With MN15, we obtain for neutral v_{As} (site 3 of 5) in As5Ga2In4P (Pm) (simulation box of 24 atoms) a calculated widest DOS gap near the Fermi level E_F of 0.273 eV and a calculated gap between the highest occupied and lowest unoccupied levels of 0.000 eV. Calculations on Cr substituting for Ti in TiS3 (P21/m) (1 in 8) with HSE06 hybrid DFT yield a calculated widest DOS gap near the Fermi level E_F of 1.154 eV, a calculated gap between the highest occupied and lowest unoccupied levels of 1.154 eV, a net μ_spin per cell of 2 μ_B and a maximum spin magnetic moment on a single atom of 2.714 μ_B. Measurements on undoped TiS3 (P21/m) find a band gap of 1.3 eV. Calculations on C8Ge3Si3 (R3m) with HLE16 yield a calculated widest DOS gap near the Fermi level E_F of 0.525 eV and a calculated gap between the highest occupied and lowest unoccupied levels of 0.525 eV. With HSE06 hybrid DFT, we obtain for Ga substituting for Al (next to 3 P and 1 Si) in AlSiP (P3m1) (1 in 18) a calculated widest DOS gap near the Fermi level E_F of 1.795 eV and a calculated gap between the highest occupied and lowest unoccupied levels of 1.795 eV. Calculations on neutral v_{S} (site 1 of 4) in GeS4Sb2 (R3m) (simulation box of 28 atoms) with r2SCAN meta-GGA (remark: doubtful: the cell, or its vacuum, may be too small for this result) yield a calculated widest DOS gap near the Fermi level E_F of 0.214 eV and a calculated gap between the highest occupied and lowest unoccupied levels of 0.214 eV. With r2SCAN meta-GGA, we obtain for Br substituting for O in alpha-TeO2 (P41212) (1 in 16) a calculated widest DOS gap near the Fermi level E_F of 1.518 eV and a calculated gap between the highest occupied and lowest unoccupied levels of 0.722 eV. In experiments on undoped TeO2 (P41212), the band gap is 3.58 eV (powder, 295 K, diffuse reflectance). Calculations on Te_{I} (site 3 of 4) in ClHgI2 (P1) (1 out of 16) with DFT-LDA (remark: doubtful) yield a calculated widest DOS gap near the Fermi level E_F of 0.868 eV. Calculations on Ca2LaO6Ru (Pc) with HSE12s (remark: not the ground state) yield a calculated widest DOS gap near the Fermi level E_F of 2.974 eV, a calculated gap between the highest occupied and lowest unoccupied levels of 2.974 eV and a maximum spin magnetic moment on a single atom of 1.981 μ_B.